[r2SCAN+U+rVV10] F3RbV (Pm-3m): largest atomic moment = 2.27 μB, magnetisation = 0.00 T, lead of parallel spins over the best other order = -35 meV per magnetic atom
[DFT (r2SCAN)] Ga4Re (Im-3m): net magnetic moment = 0.00 μB/atom
[r2SCAN+rVV10] CCl2NNd3 (R3m): density = 5.71 g/cm³, energy above competing phases = 89 meV/atom
[r2SCAN+U] F2Mn9O8 (Amm2): volume = 13.2 Å³/atom
[DFT (PBE)] GdNaSe2 (R-3m): density = 5.27 g/cm³, energy above competing phases = -125 meV/atom, cohesive energy = 4.22 eV/atom
[r2SCAN+rVV10] F6HfOSn2 (P-1): formation energy = -3.03 eV/atom
[r2SCAN+rVV10] F6PbPd (R-3): net magnetic moment = 0.00 μB/atom
[DFT (r2SCAN)] Fe6H2InNi (Fm-3m): formation energy = 0.10 eV/atom
[DFT (r2SCAN)] LaTh4Sb12 (Im-3): volume = 37.1 Å³/atom
[r2SCAN+rVV10] In3RbS4 (I422): formation energy = -0.85 eV/atom
[r2SCAN+rVV10] Li7AsSe2 (I4/mmm): net magnetic moment = 0.00 μB/atom
[hybrid DFT (HSE06)] AuCaF7 (Imma): calculated band gap = 3.35 eV
[DFT (r2SCAN)] In4Ni7Ti4 (P-43m): density = 8.02 g/cm³, energy above competing phases = 46 meV/atom, cohesive energy = 4.40 eV/atom, states at Fermi level = 0.70 per eV per atom
[DFT (r2SCAN)] La3Al4 (Immm): net magnetic moment = 0.00 μB/atom
[DFT (r2SCAN)] CuHf4Si4 (C2/m): volume = 16.3 Å³/atom; vs experimental value: volume 16.43 Å³/atom (296 K, diffraction)
[r2SCAN+rVV10] CrAt3 (P-31c): formation energy = -0.41 eV/atom
[DFT (PBE)] ReMn5H3 (P31m): bulk modulus = 201 GPa
[DFT (r2SCAN)] LaMg2H7 (P41212): density = 3.38 g/cm³, cohesive energy = 2.80 eV/atom; vs experimental value: density 3.349 g/cm³
[DFT (PBE)] CoSc (Pm-3m): density = 5.66 g/cm³, cohesive energy = 4.93 eV/atom, states at Fermi level = 0.30 per eV per atom
[DFT (r2SCAN)] As3CTi5 (P63/mcm): net magnetic moment = 0.00 μB/atom
[DFT (r2SCAN)] CoMnS2 (Pmn21): formation energy = -0.80 eV/atom
[DFT (r2SCAN)] ScZrNi (Fmmm): formation energy = -0.27 eV/atom
[DFT (r2SCAN)] CsNbTe3 (P63mc): formation energy = -0.77 eV/atom
[HSE06+D3] Ag2HgSe4Si (I-42m): calculated band gap = 1.03 eV